Computed values

According to r²SCAN, from the Fermi surface, Hf5N2 in C2/c has a directionally averaged Drude plasma energy of 2.22 eV.

According to r²SCAN, RuTa$_{4}$ in R-3m has a magnetic moment of 0.00 Bohr magnetons per atom.

At the r²SCANh level, Ag2HgGeSe3S in P1 shows a calculated minimum direct energy gap of 1.20 eV, a calculated band gap with SOC of 1.15 eV, a crystal density of 6.22 g/cm³ and a decomposition energy ΔE$_{d}$ (compound minus competing phases) of 3 meV atom⁻¹.

According to r²SCAN+rVV10, ZnGeBiAs in R3m has a mean atomic volume of 27.0 Å^3/atom.

As measured, SnBa2Se3F2 (Pnma) has a volume of 25.42 Å³/atom (diffraction). At the r²SCAN level, SnBa$_{2}$Se$_{3}$F$_{2}$ in Pnma shows a mean atomic volume of 25.9 Å^3/atom.

At the HSE06+D3 level, Al$_{2}$GeTe in I-42d shows a heat of formation of -0.20 eV atom⁻¹.

At the HSE level, chalcopyrite CdSiAs$_{2}$ shows a magnetic moment of 0.00 Bohr magnetons per atom.

According to revTPSS, Zr3Ga5 in Cmcm has a mean atomic volume of 17.4 Å^3/atom.

In experiments on MnTlF3 (Pm-3m), the ordered moment is 4.9 μB (for Mn, neutron powder diffraction). According to r²SCAN, perovskite MnTlF$_{3}$ has a site magnetic moment (max.) of 4.22 μ_B, a volume magnetization μ$_{0M}$ of 0.00 T and an energy change from FM to the most stable non-FM ordering of -41 meV per magnetic atom.

According to r²SCAN+D3, BiSbSe$_{3}$ in Pnma has a hot-electron polar optical phonon emission time of 17.0 fs, a hot-electron cooling rate via polar phonon emission of 0.577 eV/ps, a hot-electron mass of 0.453 m0 and an inverse effective permittivity 1/ε(∞) − 1/ε(0) for cooling by polar phonon emission of 0.0504.

Experimentally, GdVO4 (I41/amd) has a thermal conductivity of 10.1 W/(m K) (zircon type, along a). At the Boltzmann equation in r²SCAN+U level, GdVO4 in I41/amd (remark: without scattering by spins) shows a ratio of κ$_{ph}$ along the most conductive direction to that along the least conductive (300 K, Boltzmann equation, r²SCAN+U) of 1.24, a lattice thermal conductivity κ$_{l}$ along the lowest-conductivity direction, calculated with r²SCAN+U at 300 K of 7.50 W m⁻¹ K⁻¹ and an average lattice thermal conductivity at 300 K from the Boltzmann transport equation with r2SCAN+U of 8.08 W m⁻¹ K⁻¹.

At the r²SCAN+rVV10 level, SrSiF6 in R-3m shows a compression modulus of 78 GPa.

According to r²SCAN, rock-salt YS has a minimum plasma energy over polarizations of 6.89 eV, a second-highest principal plasma energy divided by the highest of 1, an integrated solar absorptance A$_{sol}$ of an optically flat surface of 20 %, a luminous transmittance in daylight (10 nm film) of 78 %, a localized surface plasmon resonance quality factor −ε$_{1}$/ε$_{2}$ at 633 nm of 4.66 and a power reflection coefficient at 633 nm of 87 %.

According to r²SCAN, the (001) face of PdPbF$_{4}$ in I4/mcm (remark: may be polar) has a specific surface energy of 1.28 J m-2.

At the G₀W₀@r²SCAN, with spin-orbit coupling where it matters, at 300 K level, zircon ThGeO$_{4}$ (start: r²SCAN, carriers: electrons) shows a DOS mass of electrons m$_{de}$ from G0W0 quasiparticle bands of 0.31 m0.

According to r²SCAN, Cu$_{2}$TeBr in I-42d has a r2SCAN logarithmically averaged phonon energy ħω_log of 6.6 meV, a λ$_{L}$ (clean limit, r2SCAN) of 106 nm, an intrinsic coherence length ξ$_{0}$ from r²SCAN of 49 nm, a relative width of the superconducting gap distribution on the Fermi surface (r2SCAN functional) of 23 % and a r2SCAN-calculated λ × mean-squared phonon energy of 95 meV².